compound; symmetry; case; observed; theory; result
CdZn4Se4Te; R3m; at 0.5 GPa; -; r2SCAN; "unit-cell parameter a 4.101 Å; c-axis length 50.99 Å; density 5.482 g/cm3; mean nearest-neighbour distance 2.490 Å; shortest Te–neighbor distance in the first coordination shell 2.620 Å; maximum distance from Te to its first-shell neighbors 2.732 Å"
ordered InAs0.875Sb0.125; P-4m2; -; -; r2SCAN; "unit-cell parameter a 8.728 Å; c-axis length 6.158 Å; density 5.538 g/cm3; mean nearest-neighbour distance 2.656 Å"
V6Mo3MnCr2; Cmmm; -; -; r2SCAN; "unit-cell parameter a 4.201 Å; unit-cell parameter b 12.61 Å; c-axis length 5.964 Å; density 7.907 g/cm3; mean nearest-neighbour distance 2.553 Å; shortest Mn–neighbor distance in the first coordination shell 2.531 Å"
ScAlN2; P2/m; -; -; r2SCAN; "unit-cell parameter a 5.270 Å; unit-cell parameter b 3.036 Å; c-axis length 7.443 Å; density 4.182 g/cm3; mean nearest-neighbour distance 2.099 Å; β (conventional cell) 90.41 deg"
C54 TiGe2; Fddd; +2% biaxial strain in the (100) plane; "TiGe2 (Fddd): a = 8.618, b = 5.037, c = 8.796 Å (powder XRD, on the paper's own axes); unstrained TiGe2 (TiSi2 type, Fddd): density = 6.69 g/cm³ (X-ray)"; r2SCAN; "unit-cell parameter a 4.997 Å; unit-cell parameter b 8.798 Å; c-axis length 8.906 Å; density 6.552 g/cm3; mean nearest-neighbour distance 2.654 Å; shortest Ti–neighbor distance in the first coordination shell 2.654 Å"
Hf3SnO8; I-42m; +1.2% biaxial strain in the (001) plane; -; r2SCAN; "unit-cell parameter a 5.126 Å; c-axis length 10.42 Å; density 9.486 g/cm3; mean nearest-neighbour distance 2.042 Å; shortest Hf–neighbor distance in the first coordination shell 2.071 Å; relative change in the (001) interplanar spacing -0.664 %"
Ag4Zn2Si2Se3S5; P1; -; -; r2SCAN; "unit-cell parameter a 6.503 Å; unit-cell parameter b 6.736 Å; c-axis length 8.063 Å; density 4.776 g/cm3; mean nearest-neighbour distance 2.289 Å; shortest Ag–neighbor distance in the first coordination shell 2.512 Å"
ordered In0.5Al0.5N; P3m1; -; -; r2SCAN; "unit-cell parameter a 3.316 Å; c-axis length 10.87 Å; density 5.447 g/cm3; mean nearest-neighbour distance 1.970 Å; shortest In–neighbor distance in the first coordination shell 2.094 Å; maximum distance from In to its first-shell neighbors 2.195 Å"
Bi3SbS3Te3; Pm; -2.4% uniaxial strain along [010]; -; r2SCAN+D3(BJ); "unit-cell parameter a 7.245 Å; unit-cell parameter b 4.056 Å; c-axis length 10.46 Å; density 6.848 g/cm3; mean nearest-neighbour distance 2.891 Å; shortest Sb–neighbor distance in the first coordination shell 2.670 Å"
Cu3Sc3SiSe8; P-4; -3.6% biaxial strain in the (001) plane; -; HSE06; "unit-cell parameter a 5.602 Å; c-axis length 11.70 Å; density 4.458 g/cm3; mean nearest-neighbour distance 2.421 Å; shortest Cu–neighbor distance in the first coordination shell 2.446 Å; maximum distance from Cu to its first-shell neighbors 2.473 Å"
LiAuC2; P-6m2; -; -; r2SCAN; "unit-cell parameter a 3.785 Å; c-axis length 5.201 Å; density 5.866 g/cm3; mean nearest-neighbour distance 1.683 Å; Li–neighbour distance averaged over the 6 closest atoms 2.271 Å"
Pb3S2Se; I4/mmm; -; -; HSE06; "unit-cell parameter a 4.271 Å; c-axis length 18.10 Å; density 7.689 g/cm3; mean nearest-neighbour distance 2.975 Å; shortest Se–neighbor distance in the first coordination shell 3.020 Å; maximum distance from Se to its first-shell neighbors 3.076 Å"
Al2CO; R-3m; -; Al2CO (wurtzite type, P63mc): density = 3.09 g/cm³ (X-ray density, x-ray diffraction); r2SCAN; "unit-cell parameter a 3.060 Å; c-axis length 29.22 Å; density 3.447 g/cm3; mean nearest-neighbour distance 1.948 Å; shortest Al–neighbor distance in the first coordination shell 1.886 Å; maximum distance from Al to its first-shell neighbors 2.188 Å"
Ag2GaAlS4; I-4; -; -; r2SCAN; "unit-cell parameter a 5.738 Å; c-axis length 10.36 Å; density 4.290 g/cm3; mean nearest-neighbour distance 2.336 Å"
InGaAl2N4; Amm2; -1.5% biaxial strain in the (001) plane; -; r2SCAN; "unit-cell parameter a 3.172 Å; unit-cell parameter b 6.361 Å; c-axis length 9.290 Å; density 5.219 g/cm3; mean nearest-neighbour distance 1.920 Å; shortest In–neighbor distance in the first coordination shell 2.086 Å"
MgLaPt; P4/nmm; -; -; r2SCAN; "unit-cell parameter a 4.250 Å; c-axis length 7.853 Å; density 8.390 g/cm3; mean nearest-neighbour distance 2.938 Å"